| Formula | Symmetry | System | Functional | Remark | Result | observed |
|---|---|---|---|---|---|---|
| ZnGa2SnN4 | I-4, No. 82 | neutral point defect Zn_Sn, 40 atoms per supercell | DD-PBE0 | doubtful: the run may have ended in a false, metastable or unconverged electronic or spin state | calculated energy separation between the highest filled and lowest empty states 0.000 eV | - |
| MnCo2Sn | P4/mmm, No. 123 | - | WC | doubtful: it includes the strain energy of another functional's geometry | enthalpy of formation 0.01 eV atom⁻¹ | MnCo2Sn (Fm-3m): formation enthalpy = -62.5 kJ/mol (give or take 0.029, at 298 K, by direct synthesis calorimetry) |
| Sc4RhPd3 | P4/mmm, No. 123 | point defect In_Pd (next to 6 Pd and 8 Sc), 1/12 substitution | PBEsol | - | electronic DOS in a window of about ±0.4 eV centered on the Fermi energy 0.695 states/eV per atom | - |
| Hf3VC4 | Pm-3m | Zr substituting for Hf, 1 in 12 | HISS | - | electronic DOS in a window of about ±0.4 eV centered on the Fermi energy 0.219 states/eV per atom | - |
| LiH2N | - | neutral point defect Va_H in a sheet, 48 atoms per supercell | TM | - | ionization potential 4.36 eV | - |
| Sn2AsTe | R-3m, No. 166 | point defect P_Te, 1/7 substitution | PBEsol | - | electronic DOS in a window of about ±0.4 eV centered on the Fermi energy 0.458 states/eV per atom | - |
| Sr2SnI6 | C2/m, No. 12 | - | HSE06+D3 | - | volume per atom 46.1 Å^3/atom | - |
| Ba2NiSi3 | P-62m, No. 189 | - | HSEsol | - | electronic DOS in a window of about ±0.4 eV centered on the Fermi energy 0.281 states/eV per atom | - |
| Ba2HgAsBi(100) surface | Cmc2_1, No. 36 | thickness t = 4.8 Å | HSE12 | - | EA 1.56 eV | - |
| PtNi2Cu4 | R3m, No. 160 | - | PET-OMat-S (machine-learned potential) | - | Voigt–Reuss–Hill shear modulus 70.34 GPa; E_Hill 186.0 GPa; elastic modulus C11 303.6 GPa; elastic modulus C12 121.1 GPa; elastic modulus C13 108.8 GPa; elastic modulus C33 286.9 GPa | - |
| SnCd3TeSe3 | Fmm2 | - | BEEF-vdW | - | volume per atom 26.7 Å^3/atom | - |
| B8N3P4As | Pmm2, No. 25 | - | MACE-MPA-0 (machine-learned potential) | - | compression modulus 196 GPa | - |
| ordered Ba0.25Sr0.75Si2 | P-3m1, No. 164 | - | r2SCAN | - | volume per atom 24.0 Å^3/atom | - |
| In3GaAl4As8 | Pm, No. 6 | - | r2SCAN | - | electron band mass 0.09 m₀ | - |
| Mn5BGe3 | P6_3/mcm, No. 193 | neutral point defect B_Mn (8-fold site), 36 atoms per supercell | r2SCAN | - | electronic DOS in a window of about ±0.4 eV centered on the Fermi energy 0.404 states/eV per atom; spin polarisation near the Fermi level -13.34 %; total spin moment per cell 50.08 Bohr magnetons; largest local spin magnetic moment μ_spin 3.014 Bohr magnetons | - |
| Sc2InAl3N6 | P-3m1, No. 164 | neutral point defect N_i, 48 atoms per supercell | optPBE-vdW | - | total spin moment per cell 1 Bohr magnetons; largest local spin magnetic moment μ_spin 0.209 Bohr magnetons | - |